Formula; Space group; Functional; Average volume per atom [Å3/atom]; measured
Na2ZnSnSeS3; Cm; GGA-PBEsol; 25.3; -
Sr3GeO; Imma; r²SCAN; 25.7; Sr3GeO (Pnma): volume 25.73 Å³/atom (diffraction)
CdInAs2; P2/m; r²SCAN; 24.2; -
Ga4InP2Sb3; I-4m2; MACE-MPA-0 (machine-learned potential); 27.2; -